Computed values

We ran DFT (r2SCAN) on Mg6B14O26(SO4) (space group R3) and found that its shear modulus is 86 GPa and its Young's modulus is 211 GPa. When LiZn2BO4 (space group Pmn21) is calculated with DFT (r2SCAN), the volume is 9.5 Å³/atom. When CdZnGe2O6 (space group R-3) is calculated with the study of doping limits (r²SCAN, against HSE06's band edges), the p-type doping limit above the valence-band top is 1.83 eV and the n-type doping limit below the conduction-band bottom is -0.13 eV. When IrRe7Te8Se8Cl32 (space group P1) is calculated with HSE06+D3, the formation energy is -0.64 eV/atom. We ran r²SCAN+rVV10 on Li4Ra3Bi4 (space group Immm) and found that its shear modulus is 21 GPa and its Young's modulus is 51 GPa. When L12 YAl3 (space group Pm-3m) is calculated with r²SCAN, from the Fermi surface, the mean plasma frequency is 5.98 eV. We ran PBEsol ΔSCF, scaled to measurement on Sr2CaAlO4F (space group P4/mbm) and found that its estimated energy of Ce³⁺'s lowest 4f-5d absorption is 3.15 eV. We ran DFT (r2SCAN) on AlNb4N5 (space group P63/mmc) and found that its volume is 10.3 Å³/atom. We ran r²SCAN+rVV10 on Ra2P2S6 (space group P-3m1) and found that its volume is 25.0 Å³/atom. We ran DFT (r2SCAN) on Hg2TiTeS (space group P-3m1) and found that its formation energy is -0.66 eV/atom. When the (100) LiCuO2 surface (space group P-1) is calculated with r²SCAN+U+rVV10, the surface energy is 0.46 J/m2. When V3(PO4)2 (space group P21/c) is calculated with hybrid DFT (HSE06) (remark: without LO-TO splitting), the highest zone-center phonon frequency is 1154 cm-1.